crystal; space group; system; theory; remark; result; lab value
ZrGeO4; I41/a; -; rev-vdW-DF2; -; atomic volume 10.6 Å^3/atom; volume = 10.41 Å³/atom (diffraction)
GdPd; Cmcm; -; PBE; -; E_form -0.87 eV atom⁻¹; formation enthalpy = -165 kJ/mol, or -0.856 eV/atom (298 K, high temperature calorimetry)
Th3P4-type Zr3N4; -; -; RPBE; -; atomic volume 11.4 Å^3/atom; volume = 10.94 Å³/atom (diffraction)
Pb2NbO2(SeO3)2Cl; P21; -; vdW-DF2; -; atomic volume 17.9 Å^3/atom; volume = 16.40 Å³/atom (293 K, diffraction)
vacancy-ordered double perovskite Cs2SnBr6; Fm-3m; -; HSE06; -; calculated energy gap 2.71 eV; -
LuMnO3; P63cm; -; r2SCAN+D3; -; "second-order elastic constant C33 369 GPa; second-order elastic constant C44 105 GPa; second-order elastic constant C66 57.6 GPa"; -
CsCl-type TmAu; -; -; vdW-DF3-opt2; -; unit-cell edge length a 3.516 angstrom; a = 3.516 Å (CsCl type, 298 K)
zinc-blende ZnTe; -; -; PBE+D3; -; ε_s 11.3; static permittivity = 10.4 (cubic, 300 K)
delta-TiN; -; -; HSE06+D3; -; zone-centre transverse optical phonon frequency 588 1/cm; -
CsCl-type HfRu; -; -; revTPSS; -; atomic volume 16.5 Å^3/atom; volume = 16.77 Å³/atom (diffraction)
Heusler Ru2VSi; -; -; revTPSS; in its own antiferromagnetic order; net magnetic moment μ 0.00 μB/atom; -
xenotime TbPO4; -; -; LAK; -; E_form -3.32 eV atom⁻¹; formation enthalpy = -1969 kJ/mol (powder, 298.15 K, oxide-melt solution calorimetry)
TlInP2Se6; P-1; -; PBEsol; -; "unit-cell edge length a 6.433 angstrom; lattice constant b 7.583 angstrom; c lattice constant 12.056 angstrom; angle between the b and c axes 100.69 degrees; β 93.68 degrees; interaxial angle gamma 113.30 degrees"; -
full-Heusler Pd2HfGa; -; -; PBEsol; -; atomic volume 15.9 Å^3/atom; -
KI; Fm-3m; -; optB86b-vdW; without LO-TO splitting; highest phonon wavenumber at q = 0 (without LO–TO splitting) 107 1/cm; KI (Fm-3m): highest zone-centre phonon = 101 cm⁻¹ (film, far-infrared transmission)
CsIO3; R3m; -; r2SCAN0; -; atomic volume 20.3 Å^3/atom; volume = 20.37 Å³/atom (296 K, diffraction)
Cu3CdTi4O12; Im-3; -; revPBE; -; μ_spin(Cu) 0.56 μ_B; -
IrSb3; Im-3; -; MS2; -; atomic volume 25.0 Å^3/atom; volume = 24.73 Å³/atom (diffraction)
diamond cubic Si; Fd-3m; -; r2SCAN; -; cohesive energy 4.67 eV atom⁻¹; cohesive energy = 4.66 eV per atom (diamond, 0 K)
TlSe-type TlInTe2; -; -; HSE06, corrected for spin-orbit coupling; -; E_form -0.43 eV atom⁻¹; -
chalcopyrite AgAlTe2; -; at the r2SCAN+rVV10 geometry; r2SCAN0; -; calculated E_g (direct) 3.06 eV; band gap = 2.27 eV
AuBe5-type ZrNi5; F-43m; -; MS2; -; "speed of sound for longitudinal waves 6.24 km s⁻¹; v_T 3.46 km s⁻¹; Debye temperature T_D 499 K"; Debye temperature = 485 K (AuBe5 type)
VMoO5; P4/n; -; LDA; -; atomic volume 12.6 Å^3/atom; volume = 13.30 Å³/atom (diffraction)
inverse spinel MgFe2O4; Imma; -; r2SCAN; "the highest of several in any direction; with HSE06's ε∞"; wavenumber of the LO mode at the zone centre 744 1/cm; -
tetragonal Nb5Ge3; -; -; r2SCANh; -; "unit-cell edge length a 10.171 angstrom; c lattice constant 5.120 angstrom"; a = 10.14, c = 5.15 Å (W5Si3 type, phase composition given as NbGe0.54)
hexagonal CrSi2; -; -; MS2; -; E_form -0.17 eV atom⁻¹; formation enthalpy = -80 kJ/mol (298 K)
Sc2Al; P63/mmc; -; rVV10; -; E_form -0.34 eV atom⁻¹; -
B2 YMg; Pm-3m; -; LDA; -; "G_iso 22.8 GPa; polycrystalline Young's modulus E 58.8 GPa; polycrystalline Poisson's ratio ν 0.287; second-order elastic constant C11 58.0 GPa; second-order elastic constant C12 40.1 GPa; second-order elastic constant C13 40.1 GPa"; shear modulus = 26.8 GPa (Voigt average from measured stiffnesses), C11 = 53.3 GPa, C12 = 36.4 GPa
CsGdZnTe3; Cmcm; -; HSE06, corrected for spin-orbit coupling; -; calculated energy gap 1.86 eV; optical gap = 2.13 eV (at an unstated temperature, by optical absorption, on a single crystal)
Th3P4-type Hf3N4; -; -; r2SCAN; -; "second-order elastic constant C33 424 GPa; second-order elastic constant C44 115 GPa; second-order elastic constant C66 115 GPa"; -
CsSmCdSe3; Cmcm; -; RPBE; -; atomic volume 36.1 Å^3/atom; volume = 31.66 Å³/atom (153 K, diffraction)
FeOCl; Pmmn; -; PBE; -; calculated energy gap 0.31 eV; band gap = 1.9 eV